Computed values

Formula & Symmetry & Case & Theory & Result & observed \\
\hline
GaAlTeO$_{6}$ & P$\bar{4}$2$_{1}$m & (100) surface, 4.6 Å film & HSE06@PBE & E$_{vac}$ − E$_{VBM}$ 9.42 eV & - \\
ordered Sn$_{0.5}$Si$_{0.5}$O$_{2}$ & P2$_{1}$2$_{1}$2 & (010) surface, 7.4 Å film & LDA & electron affinity (EA) 5.66 eV & - \\
ordered Sn$_{1.5}$Ge$_{1.5}$N$_{4}$ & R3 & - & PBE & unit cell dimension a 10.18 Å; lattice parameter c 6.312 Å & - \\
Ga$_{2}$AlPSb$_{2}$ & P3m1 & - & PBEsol & unit cell dimension a 4.180 Å; lattice parameter c 10.29 Å & - \\
ordered In$_{0.2}$Ga$_{0.8}$P & Imm2 & (100) surface, 7.9 Å film & PBEsol & electron affinity (EA) 4.12 eV & - \\
KHg2 & - & (110) film, about 11 Å thick, with Zn for the outermost Hg & PBEsol & work function Φ 2.83 eV & - \\
Li4Br3Cl & Pm-3m & - & LDA & V/N 18.0 Å³ per atom & - \\
LaCuAl$_{3}$ & I4mm & (100) surface, 8.6 Å film & r²SCAN & work function Φ 3.95 eV & - \\
β-Ga2O3 & C2/m & (100) surface, 11.9 Å film & PBE & electron affinity (EA) 4.96 eV & electron affinity = 4 eV (single crystal, (100) face, photoemission spectroscopy) \\
platinum digermanide (PtGe$_{2}$) & - & thin film exposing the (100) face, about 12 Å thick, with Al for the outermost Ge & LDA & theoretical band-gap energy 0.00 eV & - \\
tantalum pentoxide (Ta$_{2}$O$_{5}$) & Cmmm & - & HSE06 & theoretical band-gap energy 3.55 eV & Ta2O5 (phase not stated): band gap = 4.0 eV \\
CdB$_{4}$Sn & Pmmm & neutral N at an interstitial site, 24-atom cell & r²SCAN & largest host-atom relaxation distance 0.272 Å & - \\